Computed values

r2SCAN predicts that LiLuS2 (No. 166) (-4.5% isotropic strain within the (0001) plane) has a V/N of 18.1 Å3/atom. EAM (force field) predicts that purple plague (gold dialuminide) (No. 225) (-1% isotropic strain within the (111) plane) has a V/N of 20.2 Å3/atom. In the lab, unstrained AuAl2 (Fm-3m) shows a volume of 18.00 Å³/atom (diffraction). HSE06 predicts that Mo2Al3 (No. 139) (at 4.5 GPa) has a V/N of 14.8 Å3/atom. LDA gives ordered Mg0.75Hg0.25S0.25Se0.75 (No. 6) a V/N of 25.7 Å3/atom. PBEsol predicts that CaMnCl6 (R-3) has a V/N of 23.1 Å3/atom. MS1 predicts that Ca3Ag3As2Sb (No. 189) has a V/N of 22.4 Å3/atom. MACE-MPA-0 (machine-learned potential) predicts that HfMn3Ga8 (No. 156) has a V/N of 16.5 Å3/atom. r²SCAN+D4 gives praseodymium oxysulphide (No. 164) a V/N of 18.4 Å3/atom. PBEsol predicts that Zr4SiCdC2 (P-6m2) has a V/N of 16.8 Å3/atom. HSE06+D3(BJ) gives C12H12Br2Cl2AuN2 (No. 2) (+2.4% uniaxial strain parallel to [100]) a V/N of 12.5 Å3/atom. optB88-vdW gives 3R-MoSSe (R3m) a V/N of 19.9 Å3/atom. r2SCAN predicts that Sr2MnNbO6 (Fm-3m) (started as Fm-3m) has a V/N of 12.5 Å3/atom. LDA gives PbPdPt2O6 (No. 65) a V/N of 12.1 Å3/atom. r2SCAN gives Nb7Cr (I4/mmm) a V/N of 17.2 Å3/atom. PBEsol predicts that ordered Rb0.5K0.5Br0.5I0.5 (No. 123) (-1.6% isotropic strain within the (110) plane) has a V/N of 40.9 Å3/atom. MACE-MPA-0 (machine-learned potential) predicts that Co2IrAl4 (R-3m) has a V/N of 13.5 Å3/atom.